RbLiO8Br2 (R3m)
functional: PBE+D3(BJ)
density: 2.328 g/cm³
mean distance to the nearest neighbour: 1.774 Å
lattice constant a: 5.994 Å
lattice constant c: 26.15 Å
mean distance from the Li site to its 3 nearest neighbours: 1.941 Å

Pb6C5Ge (P3m1)
functional: rev-vdW-DF2
density: 9.082 g/cm³
mean distance to the nearest neighbour: 2.346 Å
lattice constant a: 3.844 Å
lattice constant c: 19.66 Å
mean distance from the Pb site to its first shell of neighbours: 2.334 Å

AlGaSe₂Te (R3m, no. 160)
functional: PBE+D3(BJ)
density: 5.578 g/cm³
mean distance to the nearest neighbour: 2.621 Å
lattice constant a: 3.736 Å
lattice constant c: 28.25 Å
mean distance from the Al site to its 6 nearest neighbours: 2.611 Å

platinum palladium silicide PtPdSi (P4₂/mmc, no. 131)
functional: GGA-PBE
density: 11.62 g/cm³
mean distance to the nearest neighbour: 2.483 Å

wurtzite InAs (P6₃mc, no. 186)
functional: GGA-PBE
density: 5.318 g/cm³
mean distance to the nearest neighbour: 2.677 Å
lattice constant a: 4.367 Å
lattice constant c: 7.174 Å
mean distance from the As site to its 4 nearest neighbours: 2.680 Å
expt.: a = 4.274 Å (wurtzite); InAs (zincblende, F-43m): density 5.667 g/cm³

Ge₂C (P3̄m1, no. 164)
functional: GGA-PBE
density: 4.929 g/cm³
mean distance to the nearest neighbour: 2.099 Å
lattice constant a: 3.713 Å
lattice constant c: 8.874 Å
mean distance from the Ge site to its first shell of neighbours: 2.311 Å

hafnium tungsten nitride Hf₅WN₆ (P4/mmm, no. 123)
functional: GGA-PBEsol
density: 14.47 g/cm³
mean distance to the nearest neighbour: 2.208 Å
lattice constant a: 3.151 Å
lattice constant c: 13.41 Å
mean distance from the W site to its 6 nearest neighbours: 2.227 Å

ordered Sc₀.₇₅In₀.₂₅N (Pm3̄m, no. 221)
functional: GGA-PBEsol
density: 5.511 g/cm³
mean distance to the nearest neighbour: 2.258 Å
lattice constant a: 4.516 Å
mean distance from the Sc site to its 6 nearest neighbours: 2.258 Å

ordered Rb₀.₅Li₀.₅TaO₃ (R32, no. 155)
functional: GGA-PBEsol
density: 7.363 g/cm³
mean distance to the nearest neighbour: 2.109 Å
lattice constant a: 5.577 Å
lattice constant c: 13.82 Å
mean distance from the Rb site to its 3 nearest neighbours: 2.693 Å

potassium nickel fluoride K₂NiF₆ (Fm3̄m, no. 225)
functional: GGA-PBE
density: 2.943 g/cm³
mean distance to the nearest neighbour: 2.061 Å
lattice constant a: 8.273 Å
mean distance from the K site to its 12 nearest neighbours: 2.936 Å
expt.: a = 8.11 Å (cubic)

W2S3Se (P3m1)
functional: rVV10
density: 7.803 g/cm³
mean distance to the nearest neighbour: 2.464 Å
lattice constant a: 3.247 Å
lattice constant c: 12.65 Å
mean distance from the W site to its 6 nearest neighbours: 2.474 Å

Al₆Se₅S (Cm, no. 8)
functional: PBE+D3(BJ)
density: 3.393 g/cm³
mean distance to the nearest neighbour: 2.417 Å
lattice constant a: 16.33 Å
lattice constant b: 3.703 Å
lattice constant c: 11.78 Å
β of the conventional cell: 126.0 °

HfSi₂N₄ (P2₁/m, no. 11)
functional: GGA-PBEsol
density: 5.632 g/cm³
mean distance to the nearest neighbour: 1.779 Å
lattice constant a: 7.848 Å
lattice constant b: 3.052 Å
lattice constant c: 7.906 Å
β of the conventional cell: 115.1 °

TaMoS4 (P-6m2)
functional: PBE+D3(BJ)
density: 6.214 g/cm³
mean distance to the nearest neighbour: 2.434 Å
lattice constant a: 3.228 Å
lattice constant c: 12.00 Å
mean distance from the Mo site to its 6 nearest neighbours: 2.416 Å

GeTiO₄ (P2₁/c, no. 14)
functional: GGA-PBE
density: 4.990 g/cm³
mean distance to the nearest neighbour: 1.921 Å
lattice constant a: 5.440 Å
lattice constant b: 4.548 Å
lattice constant c: 5.418 Å
β of the conventional cell: 113.7 °

ordered NiGe₀.₂₅Si₀.₇₅ (P2₁/m, no. 11)
functional: GGA-PBEsol
density: 6.694 g/cm³
mean distance to the nearest neighbour: 2.280 Å
lattice constant a: 7.600 Å
lattice constant b: 3.369 Å
lattice constant c: 7.615 Å
β of the conventional cell: 94.64 °

HfSi₃C₂Ge₂ (R3m, no. 160)
functional: GGA-PBEsol
density: 6.074 g/cm³
mean distance to the nearest neighbour: 2.138 Å
lattice constant a: 3.063 Å
lattice constant c: 43.60 Å
mean distance from the Hf site to its first shell of neighbours: 2.169 Å

BaMgF4 (R-3m)
functional: GGA-PBEsol
density: 4.468 g/cm³
mean distance to the nearest neighbour: 2.222 Å
lattice constant a: 4.078 Å
lattice constant c: 18.40 Å
mean distance from the Mg site to its 8 nearest neighbours: 2.296 Å
expt.: BaMgF4 (Cmc21): density 4.5 g/cm³

ordered Zr₀.₅Hf₀.₅Se₂ (P4̄m2, no. 115)
functional: GGA-PBE
density: 6.731 g/cm³
mean distance to the nearest neighbour: 2.685 Å
lattice constant a: 4.629 Å
lattice constant c: 6.741 Å
mean distance from the Se site to its 2 nearest neighbours: 2.685 Å

yttrium gallium scandium nitride YGaScN₃ (Cm, no. 8)
functional: GGA-PBEsol
density: 4.844 g/cm³
mean distance to the nearest neighbour: 2.037 Å
lattice constant a: 6.135 Å
lattice constant b: 10.73 Å
lattice constant c: 5.116 Å
β of the conventional cell: 90.01 °

EuAl₄ intermetallic (I4/mmm, no. 139)
functional: GGA-PBEsol
density: 4.230 g/cm³
mean distance to the nearest neighbour: 2.712 Å
lattice constant a: 4.270 Å
lattice constant c: 11.19 Å
mean distance from the Eu site to its 16 nearest neighbours: 3.395 Å
expt.: density 3.997 g/cm³ (X-ray density), a = 4.411, c = 11.204 Å (single crystal, 188 K, single-crystal X-ray diffraction)

HfTiN2 (Cm)
functional: r²SCAN
density: 9.932 g/cm³
mean distance to the nearest neighbour: 2.156 Å
lattice constant a: 10.31 Å
lattice constant b: 3.115 Å
lattice constant c: 8.780 Å
β of the conventional cell: 115.2 °

YPtGa intermetallic (P6̄2m, no. 189)
functional: r²SCAN
density: 10.02 g/cm³
mean distance to the nearest neighbour: 2.771 Å
lattice constant a: 7.344 Å
lattice constant c: 3.765 Å
mean distance from the Ga site to its 4 nearest neighbours: 2.718 Å

Sb₂MnFeO₆ (R3, no. 146)
functional: GGA-PBE
remark: not the ground state
density: 5.719 g/cm³
mean distance to the nearest neighbour: 1.969 Å
lattice constant a: 5.629 Å
lattice constant c: 14.29 Å
mean distance from the Sb site to its 6 nearest neighbours: 2.486 Å